First-principles data

Ta3NbN4O4 (Cm, monoclinic) (under biaxial strain of -2% in the (100) plane) was studied in GLLB-SC, where its calculated VBM–CBM gap equals 3.87 eV.
A sheet of NbSnS4 was studied in PBE, where its work function φ equals 5.64 eV.
WMoTe4 (Cm, monoclinic) (uniaxial strain ∥ [010]: +1.6%) was studied in rev-vdW-DF2, where its calculated VBM–CBM gap equals 0.77 eV.
Ga2InSbAs2 (P3m1, trigonal) was studied in r²SCAN, where its wavenumber of the lowest-lying optical phonon at the Brillouin zone centre (negative if imaginary) equals 36.39 cm⁻¹.
InGa5P3As3 (P3m1, trigonal) (pressure: 3 GPa) was studied in WC, where its electron band mass equals 0.05 m_e.
Within PET-MAD-S 1.6 (machine-learned potential), ScAuH2F2 (R3m, rhombohedral) (remark: doubtful: it includes the strain energy of another functional's geometry) is found to have an E_f of -1.59 eV atom⁻¹.
HfPtS4 (P2/m) was studied in PBEsol (remark: doubtful: it includes the strain energy of another functional's geometry), where its E_f equals -0.92 eV atom⁻¹.
MgLa2TiO6 (P2_1/c, monoclinic) (uniaxial strain ∥ [100]: +0.8%) was studied in PBEsol, where its strain energy per atom equals 0.476 meV per atom and its σ_uniaxial (tensile > 0) equals 1.759 GPa.
Na6GeS (P-6m2) was studied in PET-OMat-S (machine-learned potential), where its E_f equals -0.35 eV atom⁻¹.
Within r2SCAN+D4, cubic BSb is found to have a harmonic average of the effective mass of holes over crystal directions of 0.196 m_e.
Within r²SCAN, 6H-SiC (starting from the P63mc structure) is found to have a total-energy difference E − E_Pmma of -905.8 meV per atom.
GeSiS2Se2 (C2, monoclinic) was studied in LDA, where its distance from germanium to the closest atom in its first coordination shell equals 2.240 Å and its d_max from Ge to its first coordination shell equals 2.356 Å.
Si4GeSn3 (R3m, rhombohedral) (under biaxial strain of +1.6% in the (0001) plane, other dimensions fixed) was studied in PET-MAD-S 1.6 (machine-learned potential), where its strain energy per atom equals 5.420 meV per atom and its mean biaxial stress (tension positive) equals 2.061 GPa.
Hf2NbC3 (P-3m1, trigonal) was studied in SevenNet-0 (machine-learned potential), where its incompressibility equals 268 GPa.
Within PBEsol, Li6S2HI (C2, monoclinic) (under biaxial strain of +1.5% in the (001) plane) is found to have an electron band mass of 0.46 m_e.
Pb6S3SeTe2 (C2/m, monoclinic) (uniaxial ε_[100] = +1.6%, ε_⊥ = 0) was studied in PBE, where its average nearest-neighbor distance equals 3.068 Å, its distance from tellurium to the closest atom in its first coordination shell equals 3.236 Å and its d_max from Te to its first coordination shell equals 3.275 Å.
CdZnSe2 (P3m1) was studied in r²SCAN, where its average volume per atom equals 25.6 A^3/atom.
Within PBE, Zn2GaSi (Fm-3m, cubic) (pressure: 4 GPa) (remark: doubtful: the k-mesh, or the interpolation on it, may be too coarse) is found to have a density of states within about 0.2 eV of the Fermi energy of 0.412 states/eV per atom and an average v_F of 10.93 10⁵ m/s.
Within MACE-MPA-0+D3(BJ) (machine-learned potential), Mg4ZrTiO8 (C2/m, monoclinic) (uniaxial strain ∥ [001]: +1.5%) is found to have a strain energy per atom of 1.884 meV per atom and a σ_uniaxial (tensile > 0) of 3.470 GPa.
LaAgO2 (R-3m, rhombohedral) (uniaxial ε_[0001] = +2%, ε_⊥ = 0) was studied in PBEsol, where its average nearest-neighbor distance equals 2.138 Å, its distance from lanthanum to the closest atom in its first coordination shell equals 2.431 Å and its d_max from La to its first coordination shell equals 2.431 Å.
Within PBEsol, La2NiTiO6 (P4/mmm) is found to have a ρ_calc of 6.927 g/cm^3, an average nearest-neighbor distance of 2.063 Å, an a-axis length of 3.878 Å, a c of 7.658 Å and a mean bond length between the Ti site and its 6 nearest neighbours of 1.928 Å.
Ti3Co3Ge2Si (P-6, hexagonal) (under biaxial strain of -1% in the (0001) plane) was studied in PBE, where its average volume per atom equals 13.4 A^3/atom.
ZnHgSeTe (R3m, rhombohedral) was studied in PBEsol, where its average volume per atom equals 28.4 A^3/atom.
ZnGeN2 (P2_1/c, monoclinic) (under biaxial strain of +1.5% in the (001) plane) was studied in PBEsol, where its d_max from Zn to its first coordination shell equals 2.085 Å and its perpendicular strain ε_⊥ along the (001) normal equals -1.053 %.
Within PET-MAD-S 1.6 (machine-learned potential), CsZnF3 (Pm-3m, cubic) (remark: without LO-TO splitting) is found to have a highest Γ-point phonon frequency of 292 cm⁻¹.
CP2 (Pa-3, cubic) was studied in revTPSS, where its average volume per atom equals 11.7 A^3/atom.
Within SCAN, HfOS (P213) is found to have an average volume per atom of 15.0 A^3/atom.
Within PBE, W3Mo2 (Fmmm) is found to have an a-axis length of 3.175 Å, a unit cell dimension b of 4.495 Å, a c of 22.46 Å, a ρ_calc of 15.40 g/cm^3 and an average nearest-neighbor distance of 2.745 Å.
WC-type TaC was studied in PBEsol, where its incompressibility equals 310 GPa. In experiments on TaC (Fm-3m), the bulk modulus is 344 GPa (room-temperature experiment of Brown et al. 1966).
TaNbCo4 (R-3m, rhombohedral) (under biaxial strain of +1.5% in the (0001) plane) was studied in MACE-MPA-0 (machine-learned potential), where its strain energy per atom equals 5.813 meV per atom and its mean biaxial stress (tension positive) equals 4.793 GPa.
Fe3Ge (Fm-3m) was studied in PBE, where its total magnetic moment per atom equals 1.36 μB/atom. In experiments on Fe3Ge (Fm-3m), the saturation moment per atom is 1.323 μB (saturation magnetisation).
Cu6RuPdN2 (P4/mmm, tetragonal) was studied in SevenNet-l3i5 (machine-learned potential), where its wavenumber of the lowest-lying optical phonon at the Brillouin zone centre (negative if imaginary) equals 70.29 cm⁻¹.